Computed values

According to r²SCAN, Hf2SnPbO6 (P4/mmm, tetragonal) has a calculated bandgap energy of 2.46 eV.
At the HSEsol level, TaNbN2 (P-6m2, hexagonal) (P-6m2 order with 62% unlike pairs) shows a calculated bandgap energy of 0.00 eV.
According to HSE06@PBE, Al2TeSe (R3m, rhombohedral) (on the lattice of Ga2TeSe) has a calculated bandgap energy of 1.35 eV.
According to PBE+D3(BJ), SnTaMoSe6 (P3m1, trigonal) (at 4 GPa) has a calculated bandgap energy of 0.00 eV.
At the HSE level, InGaPAs (P3m1) (-1.2% biaxial strain in the (0001) plane) shows a calculated bandgap energy of 0.72 eV.
At the GGA-PBEsol level, stannite-type copper manganese tin sulfide (+3% biaxial strain in the (110) plane) shows a calculated bandgap energy of 0.00 eV. When unstrained Cu2MnSnS4 (stannite, I-42m) is measured, the band gap is 1.59 eV (direct).
At the HSE06@PBE level, Zn4CdMgO6 (Cm, monoclinic) shows a calculated bandgap energy of 2.51 eV.
At the rev-vdW-DF2 level, GeSi2N4 (Pm, monoclinic) shows a calculated bandgap energy of 3.49 eV.
At the rSCAN level, alpha-elemental gallium (+1.2% biaxial strain in the (100) plane) shows a calculated bandgap energy of 0.00 eV. When unstrained Ga (Cmce) is measured, the band gap is 0 eV (a metal, no gap).
According to mBJ, NbScSi2 (Pmn21, orthorhombic) (-2.4% biaxial strain in the (010) plane) has a calculated bandgap energy of 0.00 eV.
According to HSE06@PBE, CdZnSe2 (R3m) has a calculated bandgap energy of 1.59 eV. When CdZnSe2 (alloy, F-43m) is measured, the band gap is 2.1 eV (experimental value quoted from Adachi's 2009 compilation).
According to GGA-PBE, AlScLa2O6 (P4/mmm, tetragonal) (at 1.5 GPa) has a calculated bandgap energy of 2.96 eV.